Ba5Ga6 (P-6m2)
functional: PBEsol
formation enthalpy: -0.44 eV/atom

ZrI2 (R-3)
functional: r²SCAN+D3(BJ)
mean atomic volume: 34.1 Å³/atom
measured: ZrI2 (P21/m): volume 31.61 Å³/atom (diffraction)

Ge$_2$NiPd (P2$_1$/m), at 6 GPa
functional: LDA
DOS within ~0.2 eV of E$_F$: 0.327 states/eV per atom

AgPd (P2$_1$/m)
functional: PBEsol
bulk modulus B$_0$: 156 GPa

ordered RbMg$_{0.5}$Cd$_{0.5}$F$_3$ (Fm-3m), -2% biaxial strain in the (001) plane
functional: HSE06
computed band gap: 7.34 eV

ordered Mg$_3$PdAl$_{0.5}$Ga$_{0.5}$ (Pmm2), +1% uniaxial strain along [010]
functional: r2SCAN
longest Ga–neighbour distance in the first coordination sphere: 3.013 angstrom
mean lateral strain ε$_{lat}$: -0.166 %

AsBiPd$_6$ (R-3m)
functional: MACE-MPA-0 (machine-learned potential)
mean atomic volume: 16.9 Å³/atom

MgPbSe$_6$Sn$_4$ (C2/m)
functional: MACE-MPA-0 (machine-learned potential)
formation enthalpy: -0.57 eV/atom

ordered Ge$_{1.5}$Si$_{1.5}$N$_4$ (R3), -1.5% uniaxial strain along [0001]
functional: PET-MAD-S 1.6 (machine-learned potential)
strain-induced change in total energy: 3.583 meV atom⁻¹
uniaxial stress (tension positive): -7.240 GPa

AgCl$_6$CoCs$_2$ (P-3m1)
functional: PET-OMat-S (machine-learned potential)
remark: without LO-TO splitting
ω$_{max}$(Γ): 307 1/cm

Fe$_3$Pd$_5$ (Cmmm), spins alternating (100) planes
functional: PBEsol+SOC
computed band gap: 0.00 eV

Li$_{14}$Mn$_2$O$_9$ (P-3), +3% biaxial strain in the (0001) plane, other dimensions held
functional: HISS
computed band gap: 4.67 eV

CaCdSr$_4$ (P4/mmm)
functional: HSEsol
C33: 17.69 GPa
C44: 12.13 GPa
isotropic Poisson ratio (VRH): 0.281
longitudinal sound velocity v$_l$ (polycrystalline): 2.918 km/s
transverse wave speed c$_T$ in a polycrystalline solid: 1.609 km/s
Debye temperature Θ$_D$ from the average sound velocity: 150.2 K

Cu$_7$Fe (Fm-3m)
functional: PBEsol
total magnetic moment per atom: 0.32 μB per atom

Se$_2$SiTa (P6$_3$/mmc)
functional: r2SCAN
C33: 192.4 GPa
C44: 17.11 GPa
isotropic Poisson ratio (VRH): 0.277
longitudinal sound velocity v$_l$ (polycrystalline): 4.094 km/s
transverse wave speed c$_T$ in a polycrystalline solid: 2.275 km/s
Debye temperature Θ$_D$ from the average sound velocity: 272.0 K

Cd$_2$In$_3$VZn (C2/m)
functional: MACE-MPA-0 (machine-learned potential)
mean atomic volume: 22.5 Å³/atom

ordered ZrPtSn$_{0.25}$Ge$_{0.25}$Si$_{0.5}$ (Pm), +2.4% uniaxial strain along [001], other dimensions held
functional: r2SCAN
directional harmonic mean hole mass ⟨1/m$_h$*⟩⁻¹: 0.411 mₑ
strain-induced change in total energy: 8.726 meV atom⁻¹
uniaxial stress (tension positive): 5.734 GPa

Ba$_2$NbO$_6$Tl (R-3), -0.8% uniaxial strain along [0001]
functional: PBEsol
mean atomic volume: 14.7 Å³/atom

boron nitride (R3m)
functional: PBEsol
computed band gap: 5.04 eV
measured: BN (hexagonal, P63/mmc): band gap 5.8 eV (direct)

chromium sulfur bromide (Pmmn)
functional: v2-sregTM
maximum atom-resolved spin moment: 2.923 Bohr magnetons
measured: ordered moment 3.09 μB (orthorhombic FeOCl-type, for Cr, 1.8 K, neutron powder diffraction)

L12 Cu$_3$Pd (Pm-3m)
functional: HSE06
DOS within ~0.2 eV of E$_F$: 0.266 states/eV per atom
mean magnitude of the group velocity on the Fermi surface: 9.916 10⁵ m/s

Ag$_2$AsInS$_4$ (Aem2)
functional: HSE06
remark: doubtful: the cells may differ in a second way, such as a distortion that only some of them made, so their differences needn't come from the stated change
computed band gap: 2.33 eV

Al$_3$Fe$_5$ (Im-3m), +2% biaxial strain in the (001) plane
functional: MEAM (force field)
mean atomic volume: 12.6 Å³/atom

FeSi-type AlPt, +1.5% uniaxial strain along [110]
functional: MACE-MPA-0 (machine-learned potential)
mean atomic volume: 14.7 Å³/atom

SeSnTe$_4$Zn$_4$ (I4/mmm)
functional: r2SCAN
computed band gap: 0.00 eV

AuS$_3$SrY (Cmcm)
functional: GW (G₀W₀@r²SCAN)
computed E$_g$^dir: 2.671 eV

AlCuIn$_4$Te$_8$ (P-42m)
functional: PET-OMat-S (machine-learned potential)
mean atomic volume: 35.3 Å³/atom

Cu$_2$SnTe$_3$ (Cc), P1 order
functional: PBEsol
computed band gap: 0.00 eV

C$_3$H$_5$NS$_2$ (P-1), at 6 GPa
functional: MACE-MPA-0+D3(BJ) (machine-learned potential)
mean atomic volume: 9.2 Å³/atom
measured: C3H5NS2 (P-1) at ambient pressure: volume 11.34 Å³/atom (120 K, diffraction)

Hg$_2$STe$_2$Zn (I-4m2)
functional: LDA
formation enthalpy: -0.26 eV/atom

BaSrLa2N2O2 (R3m), R3m order with 10% unlike pairs
functional: SevenNet-l3i5 (machine-learned potential)
formation enthalpy: -1.91 eV/atom

Ni$_2$PdSn (P4/mmm)
functional: PBEsol
theoretical density: 10.47 g/cm3
mean distance to the closest neighbouring atom: 2.662 angstrom
lattice parameter along the a axis: 3.834 angstrom
lattice constant c: 3.695 angstrom
average distance from the Sn site to its 12 nearest neighbors: 2.679 angstrom